When Ca3STe2 (space group P-3m1) is calculated with r2SCAN meta-GGA, the bulk modulus is 46 GPa.
We ran r2SCAN meta-GGA on orthorhombic NpAs2 (space group Cmce, orthorhombic) and found that its net magnetic moment is 1.23 μB/atom.
We ran DFT (PBEsol) on tetragonal Mn3P (space group I-4, tetragonal) (-1.6% uniaxial strain along [001]) and found that its net magnetic moment is 0.23 μB/atom.
We ran MVS on trigonal CdB2C8N8 (space group P-3m1, trigonal) and found that its calculated smallest direct gap is 6.446 eV.
When Pb3In2O6 (space group I4/mmm) is calculated with SevenNet-0 (machine-learned potential), the formation energy is -1.17 eV/atom.
When Cd4ZnHgSe5Te (space group Cm) (+3% uniaxial strain along [001]) is calculated with HSE06 hybrid DFT, the volume is 29.3 Å³/atom.
When trigonal Co2Ir2Ru (space group P-3m1, trigonal) (spins parallel) is calculated with vdW-DF2, the volume is 14.2 Å³/atom.
When monoclinic ZrAl2BaO6 (space group P21/c, monoclinic) (at 2.5 GPa) is calculated with r2SCAN meta-GGA, the lattice constant a is 5.475 Å, the lattice constant b is 5.169 Å, the lattice constant c is 10.50 Å, the density is 4.688 g/cm³, the mean distance to the nearest neighbour is 1.861 Å and the shortest distance from Zr to its first shell of neighbours is 2.001 Å.
When trigonal GeSi5 (space group P-3m1, trigonal) (+2% uniaxial strain along [0001]) is calculated with GFN1-xTB (tight binding), the lowest optical phonon at the zone centre (negative if imaginary) is 49.28 cm⁻¹.
We ran r2SCAN meta-GGA on tetragonal Ca2B2SiO7 (space group P-421m, tetragonal) (+1% uniaxial strain along [100]) and found that its energy relative to the unstrained cell is 0.739 meV/atom and its uniaxial stress, positive in tension is 2.633 GPa.
We ran HSE06 hybrid DFT on monoclinic Ga2Mn2Y2B (space group C2/m, monoclinic) (+1% biaxial strain in the (100) plane, other dimensions held) and found that its density of states within about 0.2 eV of the Fermi level is 0.366 states/eV per atom, its energy relative to the unstrained cell is 2.604 meV/atom and its mean in-plane stress, positive in tension is 2.414 GPa.
When tetragonal CuMg3Ba4 (space group P4/mmm, tetragonal) is calculated with rMS-RPBEl, the density of states within about 0.2 eV of the Fermi level is 0.987 states/eV per atom.
We ran PET-OMat-S (machine-learned potential) on LaRuPbSi (space group P21/m) (+1% uniaxial strain along [010]) and found that its volume is 22.8 Å³/atom.
We ran mBEEF on trigonal FeRuSrO6 (space group P-31c, trigonal) (-1.5% biaxial strain in the (0001) plane) and found that its net magnetic moment is 0.67 μB/atom.
When trigonal Bi4Ga8As3Sb (space group P3m1, trigonal) is calculated with PET-OMAD-S (machine-learned potential), the lowest optical phonon at the zone centre (negative if imaginary) is 16.02 cm⁻¹.
We ran HSE06 hybrid DFT on rhombohedral AlCu4Pt2 (space group R3m, rhombohedral) (remark: doubtful: it includes the strain energy of another functional's geometry) and found that its formation energy is -0.19 eV/atom.
We ran HSE06 hybrid DFT on orthorhombic Pd3MgNb6 (space group Amm2, orthorhombic) and found that its volume is 17.0 Å³/atom.
We ran r2SCAN meta-GGA on modified spinel Zn2SiO4 (-3.6% biaxial strain in the (100) plane, other dimensions held) and found that its mean electron effective mass is 0.34 m_e.
We ran r2SCAN meta-GGA on tetragonal Sn4Se5 (space group I4/m, tetragonal) (+1.5% shear strain between [100] and [001]) and found that its density of states within about 0.2 eV of the Fermi level is 0.460 states/eV per atom, its energy relative to the unstrained cell is 0.240 meV/atom and its shear stress is 0.193 GPa.
We ran r2SCAN meta-GGA on Ag2ScGaS4 (space group I-42m) and found that its formation energy is -0.94 eV/atom.
We ran PBEsol+D3(BJ) on LaAu2Li2 (space group I4/mmm) (+0.8% biaxial strain in the (001) plane) and found that its volume is 19.5 Å³/atom.
We ran HSE06 hybrid DFT on Sc2Zr2Se3S3 (space group Pm) and found that its formation energy is -1.80 eV/atom.
When rock-salt NpSb is calculated with DFT (PBEsol), the density is 10.41 g/cm³, the mean distance to the nearest neighbour is 3.059 Å, the lattice constant a is 6.117 Å and the mean distance from the Sb site to its 6 nearest neighbours is 3.059 Å. In the lab, it shows a = 6.254 Å (diffraction).
When tetragonal ZnPt6Sb (space group P4/mmm, tetragonal) is calculated with DFT (PBEsol), the density of states within about 0.2 eV of the Fermi level is 0.528 states/eV per atom.